rhombohedral ordered YThSb0.5As1.5 (R-3m) by r2SCAN -> atomic volume 27 A^3/atom
rock-salt LaTe (Fm-3m) by r2SCAN+rVV10 -> atomic volume 34 A^3/atom; vs lab value: volume = 33.11 Å³/atom (diffraction)
β-SrCN2 by r2SCAN -> atomic volume 17 A^3/atom; vs lab value: volume = 17.12 Å³/atom (293 K, diffraction)
orthorhombic ZrCuCsS3 (Cmcm) by r2SCAN -> atomic volume 24 A^3/atom
monoclinic PbGeS3 (Cc) by r2SCAN+rVV10 -> atomic volume 26 A^3/atom
wurtzite InP (P63mc) by HSE06 -> atomic volume 26 A^3/atom; vs lab value: InP (F-43m): volume = 25.27 Å³/atom (diffraction)
RbK3BH4 (P-4m2), no spin by r2SCAN -> atomic volume 35 A^3/atom
ZrTiNi2H6 (Amm2) by r2SCAN+rVV10 -> atomic volume 7 A^3/atom
tetragonal NbBO4 (I4_1/amd) by r2SCAN+D4 -> atomic volume 9 A^3/atom; vs lab value: volume = 8.81 Å³/atom (diffraction)
Na4LiIO6 (C2/m) by r2SCAN -> atomic volume 12 A^3/atom
rhombohedral SnPb6 (R-3m) by r2SCAN+rVV10 -> atomic volume 30 A^3/atom
rhombohedral NaCl3 (R-3m) by r2SCAN+rVV10 -> atomic volume 28 A^3/atom